Calculated properties

compound; space group; theory; remark; heat of formation [eV per atom]; observed
RbClO3; R3m; BEEF-vdW; -; -0.74; formation enthalpy = -392.4 kJ/mol, or -0.8134 eV/atom (298 K)
Cr3Si; Pm-3n; rev-vdW-DF2; -; -0.33; formation enthalpy = -30 kcal/mol (298 K)
half-Heusler TiNiSn; F-43m; PBE; -; -0.54; -
RbCuZrSe3; Cmcm; r2SCAN; -; -1.33; -
Bi2I4O13; P212121; r2SCAN+D3; -; -0.65; -
wolframite-type MgMoO4; -; HSEsol; -; -2.35; MgMoO4 (C2/m): formation enthalpy = -329.9 kcal/mol, or -2.384 eV/atom (298 K)
Ba2ZnV2O8; P21/c; rVV10; -; -2.79; -
CsBi3Se5; Pnma; LAK; -; -0.60; -
CsBiGeS4; P21/c; r2SCAN+D3; -; -0.79; -
SrCu2O2; I41/amd; revPBE; -; -1.28; -
CsSnI3; Pnma; vdW-DF3-opt2; it relaxed far from the starting structure; -0.96; -
Y3Fe5O12; Ia-3d; r2SCAN; -; -2.55; formation enthalpy = -4980 kJ/mol (cubic garnet, powder, 298 K, oxide melt drop solution calorimetry)
Sc5Sn3; P63/mcm; rVV10; -; -0.62; -
CsSmCdSe3; Cmcm; optB88-vdW; -; -1.43; -
CsCl-type TiRu; -; r2SCAN+D4; -; -0.84; formation enthalpy = -154 kJ/mol (calorimetry)
CsCl-type YMg; -; revPBE+D3; -; -0.11; formation enthalpy = -25.2 kJ/mol (powder)